DFT results

With optB86b-vdW, we obtain for Nb2AlC MAX phase a second-order elastic constant C33 of 300 GPa, a second-order elastic constant C44 of 143 GPa and a second-order elastic constant C66 of 111 GPa.

With HSE06+D3, we obtain for delafossite CoPdO2 (R-3m) a second-order elastic constant C33 of 688 GPa, a second-order elastic constant C44 of 65.5 GPa and a second-order elastic constant C66 of 118 GPa.

With GGA-PBEsol, we obtain for Ca5(BO3)3F (Cm) a cell parameter a of 8.095 Å, a b lattice parameter of 15.995 Å, a unit cell dimension c of 3.517 Å and a ∠(a, c) of 100.64 degrees. When Ca5(BO3)3F (Cm) is measured, a = 8.129, b = 16.051, c = 3.539 Å (diffraction structure determination, on the paper's own axes).

Calculations on Mg3(BO3)2 (Pnnm) with r2SCAN+rVV10 yield a static εr of 7.0. In the lab, Mg3(BO3)2 (Pnnm) shows a static permittivity of 7.2 (powder, microwave dielectric measurement).